Computed values

HSE06@PBE run on BN [F-43m], (110) surface, 12.8 Å film finished: calculated smallest direct gap = 4.571 eV; vs experiment: BN (hexagonal (h-BN), P63/mmc): smallest direct gap = 6.45 eV (film, doped, 300 K, photocurrent excitation spectroscopy)
PBE run on ZnLa2P2Te [P-6m2], (11-20) surface, 6.9 Å film finished: calculated smallest direct gap = 0.865 eV
PBEsol run on BAlP2 [R3m], (11-20) surface, 3.5 Å film finished: calculated smallest direct gap = 1.564 eV
HSE06@PBE run on HfZrO4 [I41/a], (110) surface, 3.6 Å film finished: calculated smallest direct gap = 5.649 eV
PBEsol run on M'-O4TaY [P2/c] finished: calculated smallest direct gap = 4.327 eV; vs experiment: O4TaY (C2/c): optical gap = 5.0 eV (single crystal, absorption edge from Tauc plots of polarized transmittance)
HSEsol run on MoTe4W [Cm], 2D sheet, 1 layer finished: calculated smallest direct gap = 1.459 eV
revPBE run on matlockite-type SrFBr [P4/nmm], (100) surface, 10.5 Å film finished: calculated smallest direct gap = 4.284 eV
HSE06@PBE run on Al2GaNP2 [I-4m2], (100) slab, 3.7 Å film finished: calculated smallest direct gap = 2.281 eV
HSE06@PBE run on 3R-MoSe2 [R3m] finished: calculated smallest direct gap = 1.929 eV; vs experiment: MoSe2 (P63/mmc): smallest direct gap = 1.42 eV (bulk)
PBE+D3(BJ) run on Al2Ga3Sb5 [I-4m2], (100) slab, 6.6 Å film (remark: doubtful: the gap is so narrow that the bands may be crossed or inverted) finished: calculated smallest direct gap = 0.402 eV; vs experiment: Al0.4Ga0.6Sb (alloy, F-43m): band gap = 1.16 eV (300 K, cast ingot, p-type 8.6e17 to 2.8e18 cm-3, optical)
HSE06@PBE run on β-Ge3N4, (0001) slab, 6.2 Å film finished: calculated smallest direct gap = 2.408 eV
HSE06@PBE run on GaIn2SSe2 [Cm] finished: calculated smallest direct gap = 1.056 eV